Calculated properties

We ran r2SCAN+rVV10 on Hf3Ti2BeSb3 (space group P63/mcm) (no spin) and found that its modulus of rigidity (G) is 91.5 GPa and its E is 224 GPa.
We ran r2SCAN meta-GGA on tetragonal MgHg2 (space group I4/mmm) and found that its modulus of rigidity (G) is 12 GPa and its E is 33 GPa.
When Li2Se2 (space group P63/mmc) is calculated with r2SCAN+D4, the modulus of rigidity (G) is 17 GPa and the E is 44 GPa.
We ran r2SCAN+rVV10 on tetragonal Be5PoTe4 (space group I-4) and found that its modulus of rigidity (G) is 41 GPa and its E is 101 GPa.
When tetragonal Sc2HfTaOs4 (space group P4/mmm) is calculated with r2SCAN meta-GGA, the modulus of rigidity (G) is 121 GPa and the E is 309 GPa.
We ran r2SCAN+rVV10 on monoclinic Ga19P7Se13 (space group Cm) and found that its modulus of rigidity (G) is 26 GPa and its E is 65 GPa.
When monoclinic Mg2GaSbN4 (space group Pc) is calculated with r2SCAN meta-GGA, the modulus of rigidity (G) is 75 GPa and the E is 192 GPa.
When rhombohedral AgScS2 (space group R-3m) is calculated with r2SCAN meta-GGA, the modulus of rigidity (G) is 14 GPa and the E is 39 GPa.
When orthorhombic Ca3YO4 (space group Cmmm) is calculated with r2SCAN meta-GGA, the modulus of rigidity (G) is 86 GPa and the E is 211 GPa.
When monoclinic SrMgZn2O4 (space group Cm) is calculated with r2SCAN meta-GGA, the modulus of rigidity (G) is 28.1 GPa and the E is 77.5 GPa.
When hexagonal neodymium nitride (space group P6_3mc) is calculated with DFT-LDA, the modulus of rigidity (G) is 33 GPa and the E is 91 GPa.
We ran r2SCAN meta-GGA on rhombohedral Al6Ge4O15 (space group R3) and found that its modulus of rigidity (G) is 82 GPa and its E is 209 GPa.
We ran r2SCAN meta-GGA on cubic Ba4Bi3SnO12 (space group Im-3m) and found that its modulus of rigidity (G) is 73 GPa and its E is 184 GPa.
We ran r2SCAN+rVV10 on tetragonal iron telluride (space group I-4m2) and found that its modulus of rigidity (G) is 13 GPa and its E is 35 GPa.
When MgCuGe (space group P4/nmm) is calculated with DFT (PBEsol), the modulus of rigidity (G) is 37 GPa and the E is 96 GPa.
We ran r2SCAN+rVV10 on Tl5VO5 (space group P1) and found that its modulus of rigidity (G) is 9 GPa and its E is 24 GPa.
In experiments on CaGeO3 (Pnma), the shear modulus is 109.5 GPa (ultrasonic interferometry with synchrotron X-rays). We ran r2SCAN meta-GGA on tetragonal garnet calcium metagermanate and found that its modulus of rigidity (G) is 67 GPa and its E is 172 GPa.
We ran r2SCAN meta-GGA on Sm5Mg14Bi5 (space group P4/mmm) and found that its modulus of rigidity (G) is 25 GPa and its E is 63 GPa.
When monoclinic Ni5Ir (space group C2/m) is calculated with r2SCAN meta-GGA, the modulus of rigidity (G) is 106 GPa and the E is 277 GPa.
When monoclinic Be2ClF7 (space group Cc) is calculated with r2SCAN+rVV10, the modulus of rigidity (G) is 10 GPa and the E is 25 GPa.
When cubic Sc6Fe16Ga7Si (space group Fm-3m) is calculated with r2SCAN meta-GGA, the modulus of rigidity (G) is 44 GPa and the E is 116 GPa.
We ran r2SCAN+U+rVV10 on orthorhombic LuCuO3 (space group Pbcm) and found that its modulus of rigidity (G) is 70 GPa and its E is 183 GPa.
We ran r2SCAN+rVV10 on trigonal InSb2O6 (space group P-31m) and found that its modulus of rigidity (G) is 63 GPa and its E is 165 GPa.
When Sc4RuIr3 (space group Im-3m) is calculated with r2SCAN meta-GGA, the modulus of rigidity (G) is 87 GPa and the E is 223 GPa.